Computed values

LAK gives HfTiSe₄ [Cmmm, No. 65] (+4.5% [100] uniaxial strain, lateral dimensions fixed) (remark: doubtful: the gap is so narrow that the bands may be crossed or inverted) a calculated band gap of 0.14 eV.

GW (G₀W₀@PBE) predicts that greenockite (CdS) has a calculated band gap of 1.88 eV. Experimentally, it has a band gap of 2.53 eV (wurtzite, 300 K).

PBE predicts that TiO₂-II (-0.5% biaxial strain parallel to (001)) has a calculated band gap of 2.67 eV. In the lab, TiO2 (Pbcn) shows an optical gap of 3.18 eV (nanostructure, roughly, taken as an indirect gap, at an unstated temperature, by EELS and diffuse reflectance, on a nanocrystalline powder).

PBE0@PBE predicts that Ge₃Si₃N₈ [P6̄, No. 174] has a calculated band gap of 5.51 eV.

HSE06 predicts that TiCrN2 [Pmm2] has a calculated band gap of 0.00 eV.

LDA gives CdZnTe₂ [I4̄2d, No. 122] a calculated band gap of 0.88 eV.

PBEsol0 predicts that CrO [P42/mmc] (+1.6% biaxial strain in the (001) plane) has a calculated band gap of 3.91 eV.

AM05 predicts that Sn4S5Se3 [R3m] (-2.25% uniaxial strain along [1-100]) has a calculated band gap of 0.48 eV. Measurements on unstrained SnS1.25Se0.75 (alloy, P-3m1) find an optical gap of 1.71 eV (300 K, piezoreflectance).

MS2 predicts that In₄S₅Se [C2, No. 5] (at 1 GPa) has a calculated band gap of 0.61 eV.

HSE06 predicts that a sheet of MoSe₂ has a calculated band gap of 1.90 eV.

PBEsol predicts that InLiO [Pmmm, No. 47] (at 9 GPa) has a calculated band gap of 0.00 eV.

PBE predicts that WTeO₆ [I4/m, No. 87] has a calculated band gap of 0.99 eV.